Calculated properties

Formula	Symmetry	System	Method	Result	measured
ordered Sc0.4In0.2Al0.4N	I4/mmm	uniaxial [001] strain of +2%, laterally clamped	PBEsol	electron band mass 0.27 m0	-
MoRu3	Pm-3m	-	MACE-MPA-0 (machine-learned potential)	atomic volume 14.5 Å³ per atom	-
PbSi3C3Sn	P3m1	-	rVV10	atomic volume 15.6 Å³ per atom	-
CuSn3O4	P4mm	P = 1 GPa	rev-vdW-DF2	atomic volume 16.2 Å³ per atom	-
ordered PdNiSi0.5Ge1.5	Pm	(001) plane strained biaxially by -3%	PBE	mean density of states in a window of roughly ±0.2 eV centred on EF 0.360 states/eV per atom; energy difference ΔE with respect to the unstrained lattice 16.52 meV atom⁻¹; half-trace of the in-plane stress tensor (compression negative) -5.806 GPa	-
chalcopyrite LiInTe2	I-42d	+4.5% biaxial strain in the (001) plane	SevenNet-l3i5 (machine-learned potential)	atomic volume 35.4 Å³ per atom	-
Na2PtC2	P-3m1	-	HSE06@PBE	calculated bandgap 1.00 eV	-
Ti2TaVSi8	C222	-	PET-MAD-S 1.6 (machine-learned potential)	VRH shear modulus G 127.0 GPa; Young's modulus (Voigt–Reuss–Hill average) 297.1 GPa; polycrystalline Poisson's ratio ν (Hill average) 0.170; aggregate compressional wave velocity VP 7.534 km s⁻¹; aggregate shear-wave velocity VS 4.752 km s⁻¹; Debye temperature from elastic constants 652.4 K	-
ordered Cd0.5Zn0.5Se	P-4m2	(001) plane strained biaxially by +2%	HSE06@PBE	calculated bandgap 1.65 eV	unstrained Cd0.5Zn0.5Se (alloy, F-43m): band gap = 2.1 eV (experimental value quoted from Adachi's 2009 compilation)
WReS4	-	2D sheet	r2SCAN	mean density of states in a window of roughly ±0.2 eV centred on EF 0.245 states/eV per atom	-
Ta2MoCo9	R3m	-	EAM (force field)	K0 195 GPa	-
AlBNAs	R3m	-	HSE06@PBE	calculated bandgap 0.96 eV	-
LuTaO4	I-4m2	-	PBE	atomic volume 14.4 Å³ per atom	LuTaO4 (P2/c): volume = 11.92 Å³/atom (diffraction)
B2 NiAl	-	-	PBE	K0 159 GPa	bulk modulus = 166 GPa
K2NaScF6	P4/mmm	P4/mmm order with 33% unlike pairs	PET-OMAD-S (machine-learned potential)	energy difference ΔE with respect to the Fm-3m ordered configuration 93.47 meV atom⁻¹	-
D023 HfAl3	-	-	PET-OMat-S (machine-learned potential)	atomic volume 17.2 Å³ per atom	-